{"compound": "yttrium scandium gallium nitride (YSc2GaN4)", "space_group": "#65", "method": "r2SCAN meta-GGA", "average volume per atom [Å³/atom]": 11.8}
{"compound": "sodium palladium oxide (Na2Pd3O4)", "space_group": "#71", "method": "DFT (PBEsol)", "average volume per atom [Å³/atom]": 12.1}
{"compound": "intermetallic ZrIn2Ga", "space_group": "#139", "system": "P = 0.5 GPa", "method": "PET-MAD-S 1.6 (machine-learned potential)", "average volume per atom [Å³/atom]": 20.3}
{"compound": "intermetallic ScPdGa", "space_group": "#187", "method": "BEEF-vdW", "average volume per atom [Å³/atom]": 17.9}
{"compound": "CaBr2 (calcium bromide)", "space_group": "#225", "method": "MS-B86bl", "average volume per atom [Å³/atom]": 31.8, "experimental value": "CaBr2 (Pnnm): volume 32.74 Å³/atom (diffraction)"}
{"compound": "intermetallic ZrTiAg", "space_group": "#123", "method": "DFT (PBEsol)", "average volume per atom [Å³/atom]": 18.6}
{"compound": "ordered PbS0.5Se0.5", "space_group": "#141", "system": "P = 2 GPa", "method": "PET-MAD-S 1.6 (machine-learned potential)", "average volume per atom [Å³/atom]": 27.2}
{"compound": "francium gallium bismuth oxide (Fr2Ga2Bi2O)", "space_group": "#12", "method": "PET-MAD-S 1.6 (machine-learned potential)", "average volume per atom [Å³/atom]": 34.0}
{"compound": "intermetallic Ca6AgAuSn4", "space_group": "#139", "method": "DFT (PBEsol)", "average volume per atom [Å³/atom]": 25.8}
{"compound": "lithium rhodium fluoride (LiRhF4)", "space_group": "#65", "system": "+1.2% strain applied along the [010] axis", "method": "Hartree-Fock+SOC", "average volume per atom [Å³/atom]": 11.7}
{"compound": "PtSi (platinum silicide)", "space_group": "#221", "method": "rev-vdW-DF2", "average volume per atom [Å³/atom]": 14.6, "experimental value": "PtSi (Pnma): volume 14.95 Å³/atom (diffraction)"}
{"compound": "ordered Mo2.5W0.5Co", "space_group": "#115", "method": "SevenNet-0 (machine-learned potential)", "average volume per atom [Å³/atom]": 14.8}